Calculated properties

hybrid DFT (HSE06) gives BaZrPI (R3m) a calculated band gap of 0.00 eV.
HSE03 gives PbSnSTe (P2/m) a calculated band gap of 0.00 eV.
WC gives BaSrO<sub>4</sub> (C2/m) (at 12 gigapascals) a calculated band gap of 2.29 eV.
hybrid DFT (HSE06) gives Pu4BiAs3 (Pm-3m) a calculated band gap of 0.00 eV.
DFT (PBEsol) predicts that SrScAgTe3 (Cmcm) has a calculated band gap of 0.27 eV.
hybrid DFT (HSE06) gives MgRh<sub>2</sub>S<sub>4</sub> (Fd-3m) a calculated band gap of 2.16 eV.
DFT (r2SCAN) gives TiNb<sub>2</sub>TaSi<sub>4</sub> (Pmm2) (with the lattice vectors of TiMo<sub>2</sub>TaSi<sub>4</sub>) a calculated band gap of 0.00 eV.
OFR2 gives Pt<sub>5</sub>SnSb (P4/mmm) (at 12 gigapascals) a calculated band gap of 0.00 eV.
rev-vdW-DF2 gives a sheet of CrAsS4 a calculated band gap of 0.00 eV.
DFT (r2SCAN) gives MgAgAs-type TiPtGe (under uniaxial strain of -0.75% in the [110] direction) a calculated band gap of 1.05 eV.
vdW-DF2 predicts that NaAgCdSeS (P3m1) (+3% uniaxial deformation along [1-100], cell otherwise fixed) has a calculated band gap of 0.00 eV.
GW (G0W0 from PBEsol) gives C7H6N4Se3 (P-1) a calculated band gap of 3.35 eV.
DFT (LDA) gives NbZr5N5 (C2/m) a calculated band gap of 0.00 eV.
PBEsol+DMFT gives Ba<sub>3</sub>Mn<sub>2</sub>O<sub>3</sub>S<sub>4</sub> (P6<sub>3</sub>) (with the lattice vectors of Ba<sub>3</sub>V<sub>2</sub>O<sub>3</sub>S<sub>4</sub>) a calculated band gap of 0.00 eV.
hybrid DFT (HSE06) gives ScY<sub>6</sub>GaN<sub>8</sub> (P3m1) (with the lattice vectors of ScIn<sub>6</sub>GaN<sub>8</sub>) a calculated band gap of 2.43 eV.
vdW-DF2 predicts that AlBNP (C2/m) (at 5 gigapascals) has a calculated band gap of 1.73 eV.
DFT (r2SCAN) predicts that Zr<sub>5</sub>CrN<sub>6</sub> (C2/m) (with the lattice vectors of Ti<sub>5</sub>CrN<sub>6</sub>) has a calculated band gap of 0.00 eV.
SOGGA gives SnGe<sub>12</sub>Si (R3m) (at 8 gigapascals) a calculated band gap of 0.00 eV.
DFT (r2SCAN) predicts that UNiP2 (P4/nmm) (+1.5% biaxial strain in the (001) plane) has a calculated band gap of 0.00 eV.
hybrid DFT (HSE06) predicts that SnS<sub>2</sub> (Fd-3m) (at 2 gigapascals) has a calculated band gap of 2.09 eV. Measurements on SnS2 (2H polytype, hexagonal layered, P-3m1) at ambient pressure find a band gap of 2.48 eV (single crystal, 0 K, FTIR optical absorption).
hybrid DFT (HSE06) predicts that Ti6O (P-31m) (-2.4% biaxial strain in the (11-20) plane) has a calculated band gap of 0.00 eV.
GW (G0W0 from r2SCAN) gives Sn<sub>5</sub>S<sub>2</sub>Se<sub>2</sub>Te (R3m) (+0.8% (10-10) biaxial strain) (remark: doubtful) a calculated band gap of 0.18 eV.
HSE06+D3(BJ) predicts that C<sub>4</sub>S<sub>6</sub> (P2<sub>1</sub>/c) has a calculated band gap of 2.34 eV.
rVV10 predicts that Cu<sub>2</sub>MnGeS<sub>4</sub> (I-42m) (+1% (001) biaxial strain) has a calculated band gap of 0.00 eV. Experiment gives unstrained Cu2MnGeS4 (orthorhombic wurtz-stannite, Pmn21) a band gap of 2.21 eV (powder, diffuse reflectance UV-vis-NIR).
DD-r2SCANH predicts that C<sub>23</sub>H<sub>11</sub>F<sub>5</sub>O<sub>2</sub>S<sub>2</sub> (P-1) has a calculated band gap of 3.00 eV.
HSE06+D3 predicts that CS<sub>2</sub> (P4<sub>2</sub>/mnm) has a calculated band gap of 4.07 eV.
PBEsol+DMFT predicts that Mn<sub>2</sub>Ga<sub>2</sub>S<sub>5</sub> (P6<sub>3</sub>/mmc) (remark: not the ground state) has a calculated band gap of 0.96 eV. Experimentally, Mn2Ga2S5 (P-3m1) has a band gap of 1.58 eV (powder, diffuse reflectance).
DFT (PBEsol) predicts that Ag<sub>5</sub>Cu<sub>4</sub>Ge<sub>2</sub>Sb (P3m1) (with the lattice vectors of Ni<sub>5</sub>Cu<sub>4</sub>Ge<sub>2</sub>Sb) has a calculated band gap of 0.00 eV.
LAK gives Hf2RuPdP2 (Ama2) a calculated band gap of 1.27 eV.
DFT (PBEsol) gives NaCu<sub>2</sub>LaAs<sub>2</sub> (P-3m1) a calculated band gap of 0.00 eV.
r2SCAN+D3(BJ)-ATM predicts that Sc<sub>3</sub>Ru<sub>2</sub>Ga (P4/mmm) (-2% (001) biaxial strain) has a calculated band gap of 0.00 eV.
r2SCAN+rVV10 predicts that C8H24Cl2AgN4O8 (P-1) (remark: doubtful: the cells may be in different spin or electronic states, so their differences needn't come from the stated change) has a calculated band gap of 0.00 eV.